DFT results

AgZnCl<sub>3</sub> (Cmc2<sub>1</sub>) by HSE06+D3(BJ) -> calculated E<sub>g</sub> (direct) 3.931 eV, direction-averaged hole mass m<sub>h</sub> (harmonic mean) 2.369 mₑ
SiGe7 (I-42m) by BEEF-vdW -> ΔH<sub>f</sub> 0.0 eV atom⁻¹
barium zinc tungstate (Fm-3m) by PET-OMAD-S+D3(BJ) (machine-learned potential) -> average volume per atom 13 Å3/atom [observed: volume = 13.37 Å³/atom (diffraction)]
Al<sub>3</sub>PAs<sub>2</sub> (P6<sub>3</sub>mc), -2% uniaxial strain along [1-100] by LAK -> calculated E<sub>g</sub> (direct) 2.679 eV
Ba2HFI2 (P-4m2), -0.8% uniaxial strain along [110] by r²SCAN -> calculated bandgap 4.1 eV
TiIrGe (P-6m2), +1.5% uniaxial strain along [0001], other dimensions held by HSE06 (remark: without LO-TO splitting) -> top zone-centre optical mode 265 cm^-1
RbScTe<sub>2</sub> (R3m) by PBEsol -> average volume per atom 33 Å3/atom
MoRh<sub>2</sub>Zn (P4/mmm) by r²SCAN -> ΔH<sub>f</sub> -0.3 eV atom⁻¹
VAg (P4/nmm) by HSE06 -> average volume per atom 15 Å3/atom
YHfB<sub>4</sub> (P6/mmm), 1 + 1 superlattice by r²SCAN -> DOS within ~0.4 eV of E<sub>F</sub> 0.212 states/eV per atom, orientationally averaged unscreened plasma frequency 5.504 eV, intraband plasma frequency ω<sub>p</sub> (E ∥ ab) 5.727 eV, Drude plasma frequency for light polarized along c 5.027 eV, directionally averaged resistivity–mean free path product 12.79 10⁻¹⁶ Ω m², product of resistivity and electron mean free path in the ab plane 11.76 10⁻¹⁶ Ω m²
Mg<sub>5</sub>CdZn<sub>4</sub>Sn<sub>2</sub> (I4/mmm), +2.4% biaxial strain in the (001) plane, other dimensions held by r²SCAN (remark: without LO-TO splitting) -> top zone-centre optical mode 225 cm^-1
Y<sub>4</sub>AgAl<sub>3</sub> (Pmmm) by TPSS -> DOS within ~0.2 eV of E<sub>F</sub> 0.643 states/eV per atom
aluminium nitride (R3m), +0.8% uniaxial strain along [0001] by r²SCAN -> mean transverse normal strain -0.121 %
Au<sub>2</sub>Al<sub>2</sub>S<sub>2</sub>TeSe (P1) by PET-OMAD-S (machine-learned potential) -> G<sub>H</sub> 15.20 GPa, VRH-averaged elastic modulus E 38.07 GPa, Hill-averaged Poisson ratio 0.252, speed of sound (longitudinal, polycrystalline) 2.671 km/s, aggregate shear-wave velocity V<sub>S</sub> 1.538 km/s, θ<sub>D</sub>^el 178.2 K
TaPd (P4/nmm) by BLYP -> average volume per atom 18 Å3/atom
ramsdellite-type titanium(IV) oxide by GFN1-xTB (tight binding) -> average volume per atom 10 Å3/atom [observed: volume = 11.43 Å³/atom (diffraction)]
SrMgCd<sub>2</sub>Zn<sub>2</sub> (P-3m1) by r²SCAN -> ρλ along the c-axis 34.84 10⁻¹⁶ Ω m²
zinc carbodiimide (I-42d), -1% uniaxial strain along [110] by PBEsol -> average volume per atom 13 Å3/atom [observed: unstrained ZnCN2 (I-42d): volume = 13.16 Å³/atom (293 K, diffraction)]
K<sub>6</sub>Au<sub>4</sub>BrCl (I4/mmm) by GW (G0W0 from r2SCAN) -> calculated bandgap 1.4 eV
CaHe2TiF6 (Fm-3m) by PBEsol -> Hill-averaged Poisson ratio 0.317, speed of sound (longitudinal, polycrystalline) 6.196 km/s, aggregate shear-wave velocity V<sub>S</sub> 3.207 km/s, θ<sub>D</sub>^el 443.4 K
tungsten diphosphide (Cmc2<sub>1</sub>), -2% biaxial strain in the (001) plane by PET-OMAD-S (machine-learned potential) -> average volume per atom 14 Å3/atom [observed: unstrained WP2 (Cmc21): volume = 14.64 Å³/atom (diffraction)]
Sc<sub>2</sub>Mn<sub>3</sub>RuSi<sub>4</sub> (C222) by PBEsol (remark: doubtful: it relaxed to a cell whose proportions differ from the given one's by over 8%) -> E<sub>mix</sub> (ref. ScMn<sub>2</sub>Si<sub>2</sub> and ScRu<sub>2</sub>Si<sub>2</sub>, both I4/mmm) 21.44 meV/atom, Hill-averaged Poisson ratio 0.329, speed of sound (longitudinal, polycrystalline) 6.676 km/s, aggregate shear-wave velocity V<sub>S</sub> 3.371 km/s, θ<sub>D</sub>^el 461.1 K
MnPt<sub>8</sub> (I4/mmm), +2.25% shear strain between [100] and [001] by MACE-MPA-0 (machine-learned potential) -> strain energy 2.220 meV/atom, shear stress 2.049 GPa
MgHg<sub>2</sub>Zn<sub>3</sub>S<sub>6</sub> (P3m1) by optPBE-vdW -> average volume per atom 23 Å3/atom